Calculated properties

## LiCrAsO4 [Pnma]
r2SCAN results
magnetic moment: 0.00 μB per atom

## Ge6S5Se [P-3m1]
PET-OMAD-S (machine-learned potential) results
bulk modulus: 70 GPa

## SiO2 [P6222]
PBE+D3 results
energy relative to the Ima2 structure: -33.03 meV/atom

## Cu3Zn3P4 [P-43m]
PET-OMat-S (machine-learned potential) results
bulk modulus: 89 GPa

## NbTa2O6 [P-3m1], +2.4% biaxial strain in the (0001) plane, other dimensions held
PBE results
lowest optical phonon at the zone centre (negative if imaginary): -184.1 cm⁻¹

## cubic SrTiO3 [Pm-3m]
GW (G0W0@LDA) results
calculated smallest direct gap: 3.761 eV
experiment: smallest direct gap 3.85 eV (spectroscopic ellipsometry at room temperature)

## Ni3Pd3Sn2 [Pmm2], on the lattice of Ni3Cu3Sn2
PBEsol results
mean distance to the nearest neighbour: 2.563 Å
mean distance from the Pd site to its 12 nearest neighbours: 2.651 Å

## ordered CdS0.5Se0.5 [Cm]
PBEsol results
volume: 26.3 Å³ per atom